PET-OMat-S (machine-learned potential) run on Ti2Ga in P63/mmc, uniaxial [11-20] strain of +1% finished: atomic volume = 16.3 Å³ per atom; vs observed: unstrained Ti2Ga (P63/mmc): volume 16.15 Å³/atom (diffraction)
GGA-PBEsol run on zinc-blende AlN, under biaxial strain of +1.6% in the (001) plane finished: atomic volume = 10.6 Å³ per atom; vs observed: unstrained AlN (P63mc): volume 10.43 Å³/atom (diffraction)